| Formula | Symmetry | Case | Theory | Remark | Result | experimental value |
|---|---|---|---|---|---|---|
| rock-salt indium nitride | - | - | GGA-PBEsol | - | volume 12.6 Å³ per atom | InN (P63mc): volume = 15.39 Å³/atom (diffraction) |
| Te2GeO6 | P21/c | (010) surface, 13.8 Å film | GGA-PBEsol | - | electron affinity 4.22 eV | - |
| ordered Sc0.75In0.25N | Cmmm | - | SevenNet-l3i5 (machine-learned potential) | - | shear modulus (Hill average) 106.4 GPa; Young's modulus (Hill average) 266.9 GPa | - |
| Hf4C3N | Pm-3m | neutral vacancy on the Hf sublattice (next to 4 C and 2 N), 32-atom host supercell, chemical potentials taken from the elemental phases | GGA-PBEsol | - | defect formation energy 7.19 eV | - |
| rosiaite-type calcium metaantimonate | - | (11-20) slab, 10.6 Å slab | GGA-PBE | - | electron affinity 5.35 eV | - |
| K2NiF4-type barium orthoplumbate | - | - | GGA-PBEsol | doubtful: it includes the strain energy of another functional's geometry | energy of formation -2.05 eV per atom | - |
| TaSnS4 | P-3m1 | neutral Sn-on-S antisite (next to 3 Ta), 24-atom cell, from the pure elements | DFT-LDA | doubtful: it includes the strain energy of another functional's geometry | defect formation energy 2.52 eV | - |
| rhombohedral tungsten disulfide | - | - | r2SCAN+rVV10 | - | volume 18.1 Å³ per atom | volume = 17.74 Å³/atom (diffraction) |
| yttrium nickel borocarbide | Fmmm | - | r²SCAN | - | calculated band gap 0.00 eV | YNi2B2C (I4/mmm): band gap = 0 eV (a metal, no gap) |
| TaMoN2 | P-6 | - | rVV10 | doubtful: the average over energy may be far from the value at the Fermi level itself, and can even change the other way | density of states within about 0.4 eV of the Fermi level 0.457 states/eV per atom | - |
| CoCu | P-6m2 | - | MEAM (force field) | - | elastic constant C44 52.06 GPa | - |
| zinc-blende cadmium sulfide | - | (110) slab, 8.4 Å slab | GGA-PBE | - | ionization potential 6.01 eV | CdS (phase not stated): ionisation energy = 6.7 eV (single crystal, (110) face, 1x1 surface) |
| In2YAl3N6 | Cm | - | GGA-PBEsol | - | volume 13.1 Å³ per atom | - |
| FeCoPd2 | Pmmm | (110) slab, 8.8 Å slab | PW91 | - | calculated band gap 0.00 eV | - |
| Bi2Sb2As2Se2Te7 | - | sheet | r²SCAN | doubtful | electron affinity 4.62 eV | - |
| ordered NbS1.5Se0.5 | P3m1 | neutral vacancy on the S sublattice (site 4 of 6), simulation box of 36 atoms | GFN1-xTB (tight binding) | - | density of states within about 0.4 eV of the Fermi level 1.012 states/eV per atom | - |